Simulation summary

Formula & Symmetry & Case & Functional & Remark & Calculated E$_g$ [eV] & observed \\
\hline
orthorhombic BaCd$_2$F$_6$ & Immm, orthorhombic & - & HSE06 & - & 5.78 & - \\
tetragonal NbIrNiZn & I-4m2, tetragonal & - & HSE06 & - & 0.00 & - \\
triclinic ordered PbHg$_2$Se$_{1.5}$S$_{1.5}$ & P1, triclinic & +3% biaxial strain in the (001) plane & GW (G₀W₀@HSE06) & - & 2.30 & - \\
MgLuScIn & F-43m & - & WC & - & 0.00 & - \\
RbCu3Se2 & P-3m1 & - & r2SCAN & - & 1.53 & - \\
1T-WS$_2$ & - & - & LDA & - & 0.00 & WS2 (2H): band gap = 1.4 eV (indirect, bulk) \\
trigonal Al$_3$As$_2$Sb & P3m1, trigonal & at 2 GPa & HSE06 & - & 1.11 & - \\
NbWRuC & P-6m2 & - & HSE06 & - & 0.00 & - \\
triclinic SnZrI$_5$Cl & P1, triclinic & - & PBEsol & - & 1.08 & - \\
tetragonal BaPbO3 & I4/mcm & +2% biaxial strain in the (100) plane, other dimensions held & PBE0 & - & 0.97 & - \\
tetragonal BaZrCu & P4/nmm, tetragonal & on the lattice of BaZrPt & HSE06 & - & 0.00 & - \\
Au3VS2Te2 & Cmm2 & - & r2SCAN & - & 0.54 & - \\
Sr3La4O9 & R32 & - & r2SCAN+D4 & - & 3.53 & - \\
triclinic ordered GaAlSTe$_{1.5}$Se$_{0.5}$ & P1, triclinic & - & HSE06 & - & 2.80 & - \\
orthorhombic Sr$_2$TiO$_4$ & Pbam, orthorhombic & - & evGW0@r2SCAN & - & 5.01 & Sr2TiO4 (I4/mmm): band gap = 3.25 eV (powder, photoelectrochemical photocurrent spectrum) \\
rhombohedral Sc$_2$C & R-3m, rhombohedral & - & HSE06 & doubtful & 0.21 & - \\
rhombohedral SnGe$_2$C & R3m, rhombohedral & +2% biaxial strain in the (0001) plane & LDA & - & 0.00 & - \\
orthorhombic BaPtAu$_4$ & Cmmm, orthorhombic & - & WC & - & 0.00 & - \\
monoclinic CaTl$_2$I$_4$ & C2/m, monoclinic & -1.2% uniaxial strain along [010] & HISS & - & 3.34 & - \\
cubic LiTiPtAl & F-43m, cubic & - & HSE06 & - & 1.70 & - \\
tetragonal Pd$_2$Au$_2$Sn & I4/mmm, tetragonal & - & HSE06 & - & 0.00 & - \\
rhombohedral Sr$_3$Zn$_3$Bi$_2$AsH$_3$ & R3, rhombohedral & - & HSE06 & - & 1.45 & - \\
cubic ZnTe & F-43m, cubic & +2.25% biaxial strain in the (111) plane & LDA & - & 1.03 & unstrained ZnTe (cubic, F-43m): band gap = 2.26 eV (300 K) \\
hexagonal Mg$_3$Ir$_2$RhSn$_3$ & P-62m, hexagonal & - & PBEsol & - & 0.00 & - \\
monoclinic AlGa$_2$P$_2$Sb & Cm, monoclinic & - & HSE06 & - & 1.48 & - \\
LiMg3Ge8 & R-3m & - & HISS & - & 0.00 & - \\
orthorhombic ordered Sc$_{0.25}$Ga$_{0.25}$Al$_{0.5}$N & Cmmm, orthorhombic & +2.4% uniaxial strain along [100], other dimensions held & r2SCAN & - & 2.46 & - \\
CaAg3Ga2 & Cmmm & - & HISS & - & 0.00 & - \\
orthorhombic ordered Ga$_{1.5}$Al$_{0.5}$PN & Amm2, orthorhombic & - & r2SCAN0 & - & 1.33 & - \\
rhombohedral In$_3$B$_2$As$_5$ & R3m, rhombohedral & - & M06-SX & - & 0.00 & - \\
tetragonal ordered Si$_{0.125}$Ge$_{0.875}$ & P-4m2, tetragonal & - & HSE06 & - & 0.82 & - \\
RbKBaSrI6 & R3 & - & DD-RSH-CAM & - & 6.56 & - \\